Calculations on monoclinic KNaMg2Cl6 (C2/c) with r2SCAN+rVV10 yield a computed band gap of 5.29 eV.
With HSE, we obtain for cubic Fr2NaPmCl6 (Fm-3m) (remark: 4f levels left out) a computed band gap of 6.36 eV.
Calculations on monoclinic (NH3OH)2TiF6·2H2O (P21/c) with HSE yield a computed band gap of 5.87 eV.
Calculations on triclinic C6H9N5O4 (P-1) with r2SCAN+rVV10 yield a computed band gap of 3.60 eV.
With r2SCAN+U, we obtain for BiFe(BO3)2 (R-3) a computed band gap of 2.28 eV.
Calculations on triclinic C14H14FNO2 (P-1) with HSE yield a computed band gap of 5.13 eV.
Calculations on orthorhombic NaCa2RhO4 (Cmmm) with HSE yield a computed band gap of 2.73 eV.
Calculations on rhombohedral K4Sc3US8 (R-3m) with HSE yield a computed band gap of 0.46 eV.
Calculations on triclinic CsRb2V3F12 (P-1) with r2SCAN+U yield a computed band gap of 1.70 eV.
With HSE, we obtain for triclinic CuAsO2 (P-1) a computed band gap of 2.38 eV.
Calculations on monoclinic Ho(IO3)3 (P21/c) with r²SCAN (remark: 4f levels left out) yield a computed band gap of 4.05 eV.
Calculations on Y5NiSe4 (I4/m) with HSE yield a computed band gap of 0.00 eV.
Calculations on rhombohedral EuCu4As2 (R-3m) with HSE yield a computed band gap of 0.00 eV.
Calculations on orthorhombic ZnMnSnSe4 (Imma) with HSE yield a computed band gap of 0.00 eV.
With HSE, we obtain for monoclinic C6H14Mo2N2O8S4Zn (P21) a computed band gap of 3.68 eV.
Calculations on trigonal RbNaPb2As2 (P3m1) with HSE yield a computed band gap of 0.53 eV.
With HSE, we obtain for monoclinic K2UBr4Cl2 (C2/m) a computed band gap of 3.04 eV.
Calculations on YRh2Ga (Fm-3m) with r²SCAN yield a computed band gap of 0.00 eV.
With HSE, we obtain for rhombohedral BaCd3Br8 (R-3m) a computed band gap of 3.72 eV.
With HSE, we obtain for RhTaO4 (Cmmm) a computed band gap of 1.21 eV.
Calculations on cubic LaMg2Zn (F-43m) with r²SCAN yield a computed band gap of 0.00 eV.
Calculations on SrSn5Se6 (C2/m) with HSE yield a computed band gap of 0.38 eV.
Calculations on tetragonal RbZnIn2Br5 (I4/mcm) with HSE yield a computed band gap of 2.72 eV.
Calculations on orthorhombic Hf2Rh5Pt (Pbam) with r²SCAN yield a computed band gap of 0.00 eV.
Calculations on NpPu2F8 (C2/m) with HSE yield a computed band gap of 0.00 eV.
With r²SCAN, we obtain for tetragonal Ti4NbN4 (I4/m) a computed band gap of 0.00 eV.
Calculations on KSbO3-type La3Ir3O11 with HSE yield a computed band gap of 0.00 eV. As measured, La3Ir3O11 (Pn-3) has a band gap of 0.04 eV (single crystal, thermal activation of resistivity).
With r²SCAN, we obtain for monoclinic RbH2BrF8 (C2/m) a computed band gap of 4.11 eV.
Calculations on monoclinic Ba2La3Se6 (C2/m) with r2SCAN+rVV10 yield a computed band gap of 0.00 eV.
With HSE, we obtain for orthorhombic HfP2S6 (Fdd2) a computed band gap of 3.24 eV.
With HSE, we obtain for triclinic C11H11BrO2 (P-1) a computed band gap of 3.57 eV.
With HSE, we obtain for brownmillerite tetracalcium aluminoferrite a computed band gap of 3.28 eV.